Calculated properties

[PBE0] cubic SrF₂: C33 = 124 GPa, C44 = 31.3 GPa, C66 = 31.3 GPa [experiment: C44 = 31.9 GPa (single crystal, 298 K, adiabatic)]
[PBE0] wolframite InTaO4 [P2/c]: C33 = 321 GPa, C44 = 82.0 GPa, C66 = 74.7 GPa
[AM05] rutile-type ZnF₂: C33 = 193 GPa, C44 = 34.1 GPa, C66 = 77.6 GPa [experiment: C33 = 192.2 GPa, C44 = 39.5 GPa, C66 = 80.7 GPa]
[PBE] Os₄CeP₁₂ [Im3̄, #204]: C33 = 340 GPa, C44 = 117 GPa, C66 = 117 GPa
[PBEsol] gamma AlTi: C33 = 176 GPa, C44 = 120 GPa, C66 = 40.3 GPa
[revPBE] coulsonite (V₂FeO₄): C33 = 211 GPa, C44 = 49.3 GPa, C66 = 49.3 GPa
[MS2] β-GaS [P63/mmc]: C33 = 1.6 GPa, C44 = 1.7 GPa, C66 = 41.8 GPa [experiment: C33 = 36 GPa, C44 = 8.1 GPa (β, single crystal, Brillouin scattering), C66 = 44.3 GPa (Brillouin scattering by Polian et al.)]
[LDA] D024 Ni₃Ti: C33 = 434 GPa, C44 = 99.9 GPa, C66 = 120 GPa
[BLYP] TiBe12 [I4/mmm]: C33 = 272 GPa, C44 = 115 GPa, C66 = 110 GPa
[vdW-DF-cx] cubic MnTlCl₃: C33 = 67.5 GPa, C44 = 17.9 GPa, C66 = 17.9 GPa
[r²SCAN+D4] LiGdF4 [I41/a]: C33 = 164 GPa, C44 = 38.6 GPa, C66 = 24.6 GPa
[PBEsol] orthorhombic K₂SO₄: C33 = 52.6 GPa, C44 = 9.2 GPa, C66 = 18.4 GPa